[r2SCAN meta-GGA] Y2Co2In in C2/c: ΔH_f = -0.26 eV per atom
[DFT-LDA] FePt2Zn in P4/mmm (remark: doubtful: it includes the strain energy of another functional's geometry): ΔH_f = -0.35 eV per atom
[HISS+SOC] HgPH3 in P21/m, sheet, 2 layers: calculated band gap E_g = 2.49 eV
[TM] Al2MgSe4 in I-42m: hole effective mass (harmonic mean over directions) = 0.965 m₀
[DFT (PBEsol)] β-Sn: calculated band gap E_g = 0.00 eV [experimental value: band gap 0 eV (a metal, no gap)]
[r2SCAN meta-GGA] Au3In2Ni3Pd in Cm: ΔH_f = -0.11 eV per atom
[MS-PBEl] B1 PY, Te_P defect, sublattice concentration 1/16: near-Fermi-level density of states (DOS, window half-width ≈ 0.4 eV) = 0.113 states/eV per atom
[DFT (PBEsol)] In2GeS5 in P1: V/N = 27.4 A^3/atom
[r2SCAN meta-GGA] Fe3MnNi3Pt in P4mm, (110)-oriented surface, slab thickness = 9.2 Å: total magnetic moment per atom = 1.95 μ_B/atom
[DFT (PBEsol)] Hf2TaNbGe2 in Immm, (100) surface, 5.7 Å film: surface formation energy = 2.51 J m-2
[r2SCAN+rVV10] GeF2 in P212121, Pb substituting for Ge, 1 in 8: substitution energy = -1.42 eV
[HSE06 hybrid DFT] GeInS4Y in P21: calculated largest gap near E_F = 2.425 eV, calculated energy gap between occupied and unoccupied states = 2.425 eV
[r2SCAN meta-GGA] GeInN2Zr4 in P-6m2, (11-20)-oriented surface, slab thickness = 8.1 Å: surface formation energy = 1.68 J m-2
[MS1] AlCrMn in I4mm, (100)-oriented surface, slab thickness = 7.1 Å (remark: doubtful: it includes the strain energy of another functional's geometry): surface formation energy = 2.09 J m-2
[HISS] CdCu2S3SeSi in Cm, (010)-oriented surface, slab thickness = 11.6 Å: calculated direct gap E_g,dir = 2.957 eV
[HSE06 hybrid DFT] NbV4Zr in F-43m, Ta_V defect, sublattice concentration 1/16 (remark: doubtful: it includes the strain energy of another functional's geometry): substitution energy = 0.04 eV
[MACE-MPA-0 (machine-learned potential)] CdNbO6Ta in Cm: bulk modulus = 102 GPa
[TASK] NiRuSb2Ti2 in I-42d, (110)-oriented surface, slab thickness = 6.3 Å: calculated band gap E_g = 0.20 eV
[r2SCAN meta-GGA] Pb3Se3SnTe in P4mm, (110)-oriented surface, slab thickness = 15.7 Å: electron affinity (EA) = 3.76 eV
[PET-OMAD-S (machine-learned potential)] HfSi4TiZr4 in P4/m, Ti_Zr^0 defect, 30-atom host supercell, chemical potentials taken from the elemental phases: ΔE_f = 0.44 eV
[r2SCAN+rVV10] Mg2Rh2Sr in I4/mmm, Al_Mg defect, sublattice concentration 1/10: substitution energy = -1.34 eV
[MACE-MPA-0 (machine-learned potential)] LaTiGe in P4/nmm, (100) surface, 6.2 Å film: surface formation energy = 1.17 J m-2
[r2SCAN+SOC] CsCl-type LuCd in Pm-3m, (110) surface, 10.2 Å film: surface formation energy = 1.18 J m-2
[HSE06 hybrid DFT] Y8CTe4Se3 in R-3m, neutral C-on-Se antisite, 32-atom cell, from the pure elements (remark: doubtful: it includes the strain energy of another functional's geometry): ΔE_f = 2.78 eV
[r2SCAN meta-GGA] CrIrTi2 in Fm-3m, Cr-site vanadium, x_V = 25%: near-Fermi-level density of states (DOS, window half-width ≈ 0.4 eV) = 0.646 states/eV per atom, spin polarization near the Fermi level = -74.33 %, total magnetization of the cell = 4.546 Bohr magnetons, maximum site-projected spin moment = 1.998 Bohr magnetons
[mBJ] ScIn2CrO6 in R3 (remark: doubtful): hole effective mass (harmonic mean over directions) = 3.944 m₀
[DFT (PBEsol)] GaHfPdRu in I-4m2, (100)-oriented surface, slab thickness = 4.2 Å: surface formation energy = 1.94 J m-2
[DFT-LDA] AsS in P212121, P_S defect (site 1 of 2), sublattice concentration 1/16: total magnetization of the cell = 1 Bohr magnetons, maximum site-projected spin moment = 0.688 Bohr magnetons
[r2SCAN+rVV10] Co4Ge3SiV2 in Amm2 (remark: doubtful: it includes the strain energy of another functional's geometry): Co2VSi2–Co2VGe2 mixing energy (I4/mmm endmembers as reference) = -0.253 meV per atom
[HSE06 hybrid DFT] Ag2BiF8Sr in P-1, Vac_F^0 defect (next to 1 Ag), 36-atom host supercell, chemical potentials taken from the elemental phases (remark: doubtful: it includes the strain energy of another functional's geometry): ΔE_f = 0.82 eV
[DFT (PBEsol)] AgMgPdY in F-43m, (110)-oriented surface, slab thickness = 12.0 Å: near-Fermi-level density of states (DOS, window half-width ≈ 0.2 eV) = 0.642 states/eV per atom
[DFT (PBEsol)] CaAgRhH6 in F-43m, neutral Ag vacancy, 72-atom cell, from the pure elements: ΔE_f = 1.85 eV